Calculated properties

hexagonal Zr$_2$TiAl$_3$ [P6$_3$/mmc], neutral Al-on-Ti antisite defect, 36-atom host supercell | PBEsol | density of states within about 0.4 eV of the Fermi energy: 0.812 states/eV per atom
zircon-type ScVO4 [I41/amd] | HSE06 | theoretical largest energy gap near the Fermi level: 4.170 eV | theoretical E$_{gap}$ (HOMO-LUMO): 4.170 eV [experiment: optical gap = 3.49 eV (77 K, lowest band of the luminescence excitation spectrum)]